Simulation summary

GGA-PBEsol run on AlInPAs (space group Pmm2, orthorhombic), ε = +3% along [001], all other strain components zero (remark: doubtful) finished: mean electronic dielectric constant ε∞ = 11.15, orientationally averaged refractive index in the long-wavelength limit = 3.339
GGA-PBEsol run on AlB4N3As2 (space group R3m, rhombohedral) finished: atomic volume = 9.9 Å³/atom
HSE run on TiCaH4 (space group R-3m, rhombohedral), cell parameters taken from SrTiH4 finished: calculated band gap Eg = 0.00 eV
GGA-PBEsol run on PbLa (space group Pm-3m, cubic) (remark: doubtful: the cell is unstable against strain in DFT) finished: C11 = 0.86 GPa, C12 = 78.24 GPa, C44 = -6.35 GPa
GGA-PBEsol run on Gd2Si2O7 (space group C2/m, monoclinic) finished: E_f = -3.25 eV per atom
HSEsol run on Fe6TiGe4Si2 (space group P6/mmm, hexagonal) (remark: doubtful: the run may have ended in a false, metastable or unconverged electronic or spin state) finished: DOS near EF (about ±0.4 eV) = 0.331 states/eV per atom, maximum site-projected spin moment = 2.633 μB
r2SCAN+rVV10 run on Pt2TiS2Se4 (space group P3m1, trigonal), cell parameters taken from ZrPt2S2Se4 finished: DOS near EF (about ±0.2 eV) = 0.254 states/eV per atom
HSE run on VSi2 (space group I4/mmm, tetragonal) finished: DOS near EF (about ±0.2 eV) = 0.306 states/eV per atom, Fermi-surface average of vF = 6.629 10⁵ m/s, VRH shear modulus G = 142.3 GPa, VRH Young's modulus = 343.3 GPa, C11 = 274.0 GPa, C12 = 188.5 GPa; vs expt.: VSi2 (P6222): shear modulus 147.9 GPa (single crystal, Hill average of measured single-crystal elastic constants), Young's modulus 342.6 GPa (single crystal, Hill average of measured single-crystal elastic constants)
HSE run on MgCdSeTe (space group R3m, rhombohedral) finished: me* = 0.16 m0
HSE run on USbBi (space group P4/nmm), +3.6% biaxial strain in the (001) plane, other dimensions held finished: calculated band gap Eg = 0.00 eV
GGA-PBEsol run on RbFeF6 (space group R-3) finished: C13 = 6.55 GPa, C33 = 37.14 GPa, C44 = 4.79 GPa, νH = 0.292, polycrystalline longitudinal sound velocity = 2.768 km/s, aggregate shear-wave velocity VS = 1.499 km/s
SevenNet-l3i5 (machine-learned potential) run on MgMnAu2 (space group Fm-3m) finished: polycrystalline longitudinal sound velocity = 3.365 km/s, aggregate shear-wave velocity VS = 1.233 km/s, Debye temperature from elastic constants = 161.7 K